Simulation summary

GaCsCl4 (space group Pmn2_1); optB86b-vdW; mean atomic volume 33.3 Å³/atom [measured: GaCsCl4 (Pnma): volume 32.73 Å³/atom (diffraction)]
CuLiGe (space group P-6m2), no spin; r2SCAN; volumetric mass density 5.58 g/cm³; cohesive energy per atom 3.31 eV atom⁻¹; N(E_F) 0.26 per eV per atom
Na5Ag2Cl7 (space group I4/mmm); an optimally tuned hybrid with spin-orbit coupling; calculated E_gap 5.16 eV
MnCdSi2O6 (space group C2); r2SCAN+U; mean atomic volume 12.0 Å³/atom
Tl2BiInO4 (space group C2/c); r2SCAN+rVV10; net magnetization 0.00 μB per atom
Bi2Fe4O9 (space group Pbam); r2SCAN+rVV10; volumetric mass density 6.52 g/cm³; energy relative to the most stable decomposition products 26 meV per atom; cohesive energy per atom 4.94 eV atom⁻¹ [measured: density 6.51 g/cm³ (orthorhombic, ceramic)]
CaSO4 (space group I-4); HSE06; calculated minimum direct band gap 6.61 eV; volumetric mass density 1.54 g/cm³; energy relative to the most stable decomposition products 111 meV per atom [measured: CaSO4 (CaSO4 II (anhydrite), Cmcm): density 2.96 g/cm³]
CoHf6Si3 (space group Immm); r2SCAN; enthalpy of formation -0.63 eV atom⁻¹